DFT results

formula	symmetry	method	average volume per atom [Å³/atom]	experimental value
Ca1 Ge1 P2 Sn1	R3m, rhombohedral	BEEF-vdW	23.9	-
As1 O6 Pb1 V1	P312, trigonal	DFT (r2SCAN)	12.7	-
GaSi3Sn4Bi4	Cm	hybrid DFT (HSE06)	25.8	-
Co4 In3 Mn1	C2/m, monoclinic	DFT (r2SCAN)	14.3	-
Ca1 O3 Pt1	P6$_{3}$22, hexagonal	DFT (r2SCAN)	13.7	Ca1 O3 Pt1 (Cmcm): volume = 11.40 Å³/atom (diffraction)
Ti6SiC2	P-6	DFT-PBEsol	12.6	-
Ag2 Ge1 La1 Sn1	I4mm, tetragonal	DFT (r2SCAN)	22.8	-
LaCoPdP2	P4/nmm	r2SCAN+rVV10	16.1	-
B6 Hf1 Nb1 Sc1	P-6m2, hexagonal	hybrid DFT (HSE06)	9.5	-
Al1 B1 In1 Sb3	Cm, monoclinic	DFT-PBEsol	26.6	-
Al1 K1 Se2	C2/c, monoclinic	hybrid DFT (HSE06)	31.0	-
SrPt3Ga2	P6/mmm	DFT-PBEsol	18.1	-